Ba3Er2O5Cl2 (I4/mmm): calculated and measured properties

Lattice constant a. Calculations give 4.352 Å with DFT (PBEsol). Measurements give 4.386 Å (single crystal, 200 K, single-crystal X-ray diffraction).

Lattice constant c. Calculations give 24.66 Å with DFT (PBEsol). Experiment gives 24.637 Å (single crystal, 200 K, single-crystal X-ray diffraction).